Task: estimate the HSE06 result for Ge5Si3 in Cm (-1% biaxial strain in the (010) plane).
Answer: atomic volume 21.4 Å³ per atom

Task: estimate the r²SCAN result for Au4 La1 Pd2 in I4/mmm.
Answer: atomic volume 19.2 Å³ per atom

Q: What does vdW-DF-C09 give for MgPd2Zn3 in P6/mmm?
A: The atomic volume is 15.7 Å³ per atom.

Task: estimate the MACE-MPA-0 (machine-learned potential) result for H1 Lu1 O1 Se1 in P2_1/m.
Answer: atomic volume 16.0 Å³ per atom

Q: What does rVV10 give for Se3 Te1 Ti1 Zr1 in P3m1?
A: The atomic volume is 25.4 Å³ per atom.

Task: estimate the PET-OMAD-S (machine-learned potential) result for H6 K1 Lu1 Ru1 in F-43m.
Answer: atomic volume 10.1 Å³ per atom

Q: What does r²SCAN give for Al1 Ga1 Hf1 in Imma?
A: The atomic volume is 16.7 Å³ per atom.

Task: estimate the HISS result for B1 In3 P4 in R3m.
Answer: atomic volume 21.8 Å³ per atom

Task: estimate the SevenNet-l3i5 (machine-learned potential) result for Ir1 Ni1 W2 in Pmm2.
Answer: atomic volume 14.4 Å³ per atom

Q: What does r2SCAN0 give for S2 Si1 in I4/mcm?
A: The atomic volume is 17.9 Å³ per atom.
In experiments on S2 Si1 (I-42d), the volume is 21.34 Å³/atom (diffraction).

Task: estimate the HISS result for Nb1 Si2 Ta2 in P4/mbm.
Answer: atomic volume 15.5 Å³ per atom

Task: estimate the PET-OMAD-S (machine-learned potential) result for In4 N4 S1 Zn1 in R3m (biaxially strained by -2% in the (0001) plane).
Answer: atomic volume 15.8 Å³ per atom

Q: What does LDA give for Ag5Al in P4/mmm (+1.5% uniaxial strain along [100])?
A: The atomic volume is 15.9 Å³ per atom.

Task: estimate the SevenNet-0 (machine-learned potential) result for La5In in P4/mmm (remark: doubtful: it relaxed to a cell whose proportions differ from the given one's by over 8%).
Answer: atomic volume 35.3 Å³ per atom

Task: estimate the r2SCAN+SOC result for BaAuInGe2 in I4mm.
Answer: atomic volume 24.5 Å³ per atom

Task: estimate the PET-MAD-S 1.6 (machine-learned potential) result for Li1 Na1 Ra1 Se4 Sn1 in I-4 (under uniaxial strain of +2.4% in the [001] direction).
Answer: atomic volume 30.3 Å³ per atom

Q: What does EAM (force field) give for ZrTi2Pd in P4/mmm (remark: doubtful: it relaxed to a cell whose proportions differ from the given one's by over 8%)?
A: The atomic volume is 18.5 Å³ per atom.

Task: estimate the HSE06 result for Ge2 Ni1 Pt1 Zr2 in R3m.
Answer: atomic volume 18.1 Å³ per atom

Task: estimate the PET-OMAD-S (machine-learned potential) result for Ag1 Pd1 Zr1 in I4mm.
Answer: atomic volume 17.5 Å³ per atom

Task: estimate the r2SCAN+SOC result for Pb1 Si1 Sn2 in P-6m2 (under uniaxial strain of -2% in the [0001] direction).
Answer: atomic volume 32.0 Å³ per atom

Q: What does r2SCAN+D3(BJ) give for Si3GeTe4I4 in P1 (-0.75% biaxial strain in the (010) plane)?
A: The atomic volume is 35.5 Å³ per atom.

Task: estimate the HSEsol result for NiAs-type NiS.
Answer: atomic volume 12.6 Å³ per atom
Experimentally, it has a volume of 13.60 Å³/atom (diffraction).

Q: What does r²SCAN give for Ba3 Lu2 O6 in I4/mmm?
A: The atomic volume is 18.0 Å³ per atom.

Q: What does optB88-vdW give for Co1 Ru1 Sc4 in I422?
A: The atomic volume is 19.0 Å³ per atom.

Task: estimate the SG4 result for ZnYAl4 in Immm.
Answer: atomic volume 18.4 Å³ per atom

Q: What does r²SCAN give for P1 W3 in Pm-3n?
A: The atomic volume is 14.7 Å³ per atom.

Q: What does HSE06 give for TiZr3Pd2 in P4mm?
A: The atomic volume is 19.0 Å³ per atom.

Q: What does LAK give for Hf1 Te1 in P-6m2 (P = 2 GPa)?
A: The atomic volume is 23.6 Å³ per atom.

Q: What does r²SCAN give for La1 Ru1 Sn1 in P4/nmm?
A: The atomic volume is 25.3 Å³ per atom.

Q: What does HSE12s give for Al8 Mg1 in I4/mmm?
A: The atomic volume is 16.9 Å³ per atom.

Q: What does r2SCAN+rVV10 give for Nb1 Pd8 Pt2 Ta1 in C2/m?
A: The atomic volume is 15.1 Å³ per atom.

Task: estimate the PBEsol result for Ca2 In1 Mg3 Zn4 in C222.
Answer: atomic volume 21.7 Å³ per atom